We ran PBEsol on Bi4Se3O4 (Amm2) (ε_biax = -1.2% in the (010) plane) and found that its cell volume per atom is 19.1 A^3/atom.

When Sc2GeSb2Te7 (P-3m1) is calculated with r²SCAN+rVV10, the cell volume per atom is 30.8 A^3/atom.

We ran LDA on Sn4Se2STe (Cmmm) and found that its cell volume per atom is 25.9 A^3/atom.

We ran PBEsol on GaIn2As2Sb (P-3m1) and found that its cell volume per atom is 22.8 A^3/atom.

When PbSnSi2O8 (C2/m) is calculated with LAK, the cell volume per atom is 10.4 A^3/atom.

We ran HSE06 on IrNaTe2 (P63/mmc) (ε_biax = -0.75% in the (0001) plane) and found that its cell volume per atom is 25.8 A^3/atom.

When Cd4SSe3 (R3m) (ε_biax = -2% in the (0001) plane) is calculated with PBEsol, the cell volume per atom is 26.6 A^3/atom.

When Ga3BP4 (R3m) (-1% [0001] uniaxial strain) is calculated with PET-MAD-S 1.6 (machine-learned potential), the cell volume per atom is 17.9 A^3/atom.

Measurements on ScF3 (Pm-3m) find a volume of 16.15 Å³/atom (300 K, diffraction). We ran PBEsol on ScF3 (P-3m1) and found that its cell volume per atom is 11.9 A^3/atom.

We ran r²SCAN+SOC on MoTa2W3 (P-3m1) and found that its cell volume per atom is 16.4 A^3/atom.

When IrCu (R-3m) is calculated with HSE06, the cell volume per atom is 13.2 A^3/atom.

We ran PBEsol on Al3InSbAs3 (P3m1) (ε_biax = +3% in the (10-10) plane) and found that its cell volume per atom is 26.6 A^3/atom.

When Al4Ga3ZnSr2 (P-4m2) is calculated with HISS, the cell volume per atom is 21.0 A^3/atom.

We ran PET-OMAD-S (machine-learned potential) on Na2CaGeCl6 (R3) (-0.75% biaxial strain in the (0001) plane) and found that its cell volume per atom is 25.2 A^3/atom.

We ran LAK on NbAu (Cmme) and found that its cell volume per atom is 18.8 A^3/atom.

We ran LDA on Al3GaC2O2 (Fmm2) (+0.8% uniaxial strain along [010]) and found that its cell volume per atom is 11.1 A^3/atom.